Calculated properties

Q: What does HSE06 give for ordered MgSn0.5Si0.5P2 (I-4)?
A: The formation energy per atom is -0.4 eV atom⁻¹.

Q: What does HSE06 give for SrZn2O3 (strontium zinc oxide) (Cmc21)?
A: The calculated energy gap is 3.3 eV.

Q: What does r2SCAN give for NaNb3O8 (sodium niobium oxide) (P21/c)?
A: The shear modulus G is 57 GPa and the tensile modulus is 144 GPa.

Task: estimate the r2SCAN result for CsCl-type CsAu.
Answer: calculated energy gap 1.3 eV
In the lab, it shows an optical gap of 2.6 eV (optical absorption).

Task: estimate the r2SCAN result for Fe8AuSe15 (iron gold selenide) (P1).
Answer: average volume per atom 20 Å³ per atom

Task: estimate the r2SCAN, against HSE06's band edges result for iron on the gallium site in SrGa2O4 (strontium gallium oxide) (P21/c).
Answer: E_C − E_D 3.33 eV, acceptor ionisation energy (E_A − E_V) 4.54 eV and depth of the defect's deepest level from the nearer band edge 1.61 eV

Q: What does r2SCAN+rVV10 give for Hg2CdO2(SO4) (P-1)?
A: The net magnetic moment μ is 0.0 Bohr magnetons per atom.

Task: estimate the the study of a defect in HSE06 (with r2SCAN+rVV10's lattice and size correction) result for bromine on the tellurium site in CaBi2Te4 (calcium bismuth telluride) (R-3m).
Answer: defect acceptor ionization energy E_A − E_V calculated with HSE06 1.19 eV, distance of the deepest charge transition level from the closer band edge, calculated with HSE06 0.05 eV and HSE06 bromine donor ionization energy 0.05 eV

Task: estimate the r2SCAN+U+rVV10 result for the (001) facet of NiGa2O4 (nickel gallium oxide) (Imma) (remark: about 2.3 eV less on a face of like energy).
Answer: electron affinity χ from a semilocal functional 6.24 eV and ionization potential (semilocal DFT) 8.28 eV

Task: estimate the r2SCAN+rVV10 result for Mg2HgTe3 (magnesium mercury telluride) (Cmc21).
Answer: B_0 40 GPa

Q: What does HSE06 give for sulvanite Cu3NbTe4?
A: The calculated smallest direct gap is 2.01 eV.

Q: What does r2SCAN+rVV10 give for the (110) facet of half-Heusler NbCoSb?
A: The surface energy per unit area is 1.3 J m⁻².

Q: What does r2SCAN give for BiO(NO3) (Aem2)?
A: The density is 5.82 g/cm^3, the energy above the convex hull of competing phases is 34 meV per atom and the atomisation energy per atom is 3.78 eV atom⁻¹.
Experimentally, BiO(NO3) (phase not stated) has a density of 4.928 g/cm³.

Task: estimate the r2SCAN result for ordered Mg0.5Hg0.5Se (I-42d).
Answer: shear modulus G 15 GPa and tensile modulus 42 GPa

Task: estimate the r2SCAN result for CaRuO4 (Cmcm).
Answer: density 4.43 g/cm^3, energy above the convex hull of competing phases 110 meV per atom, atomisation energy per atom 5.00 eV atom⁻¹ and DOS(E_F) 0.30 per eV per atom

Task: estimate the r2SCAN+rVV10 result for Ga4GeSb2Te (I-42m).
Answer: B_0 55 GPa

Task: estimate the r2SCAN result for the (10-11) facet of BaGeTeO6 (P312) (remark: may be polar).
Answer: surface energy per unit area 0.9 J m⁻²

Task: estimate the r2SCAN+rVV10 result for HfCu (P4/nmm) (no spin).
Answer: average volume per atom 16 Å³ per atom

Task: estimate the r2SCAN result for the (112) facet of PrMg6Si2 (praseodymium magnesium silicide) (P4/mmm) (remark: on (112), N next to Mg, H to Si).
Answer: r²SCAN co-adsorption energy of adjacent NH3 fragments -1.11 eV

Q: What does r2SCAN+rVV10 give for the (001) facet of CuAlP2S6 (C2)?
A: The ionization potential (IP) is 5.7 eV.

Q: What does BEEF-vdW, on RPBE's structures give for the (201) facet of HfTa2N4 (hafnium tantalum nitride) (C2/m) (slab: large)?
A: The ΔE_ads of O* (DFT, BEEF-vdW) is -0.86 eV.

Task: estimate the HSE06+D3 result for chalcopyrite ZnGeSb2.
Answer: calculated energy gap 0.8 eV

Task: estimate the r2SCAN result for intermetallic V4Ni5 (I4/mmm).
Answer: B_0 199 GPa

Task: estimate the HSE06+D3 result for Bi3AsTe6 (R3m).
Answer: calculated energy gap 0.5 eV

Q: What does r2SCAN give for Mg3Mn4Si4 (magnesium manganese silicide) (Immm)?
A: The formation energy per atom is -0.2 eV atom⁻¹.

Task: estimate the r2SCAN result for Bi8PdSi7O28 (P1).
Answer: B_0 53 GPa

Q: What does r2SCAN, harmonic give for scheelite-type ScVO4?
A: The minimum optical phonon frequency at q = 0 (r2SCAN, imaginary given as negative) is 185 cm⁻¹, the r2SCAN maximum zone-center phonon frequency without the nonanalytic correction is 839 cm⁻¹, the min. cell-doubling phonon freq. (r2SCAN, imaginary as negative) is 89 cm⁻¹, the r²SCAN minimum phonon frequency (negative if imaginary, otherwise set to 0) is 0 cm⁻¹, the maximum phonon wavenumber at the r2SCAN level is 916 cm⁻¹ and the mean phonon wavenumber at the r²SCAN level is 402 cm⁻¹.
When ScVO4 (I41/a) is measured, the highest zone-centre phonon is 826.1 cm⁻¹ (powder, Raman).

Q: What does r2SCAN+rVV10 give for Ga8BiSb7 (F-43m)?
A: The average volume per atom is 29 Å³ per atom.

Task: estimate the PBEsol result for the (111) surface of ZrAuGa2 (P4/mmm).
Answer: surface energy per unit area 1.5 J m⁻²

Q: What does r2SCAN+rVV10 give for Tl3TaSe4 (thallium tantalum selenide) (I-43m)?
A: The formation energy per atom is -0.7 eV atom⁻¹.

Q: What does r2SCAN+rVV10 give for intermetallic Sc3Cd2In (P-3m1)?
A: The shear modulus G is 35 GPa and the tensile modulus is 91 GPa.

Task: estimate the r2SCAN+rVV10 result for Nb4SiTe4 (Pbam).
Answer: calculated energy gap 0.0 eV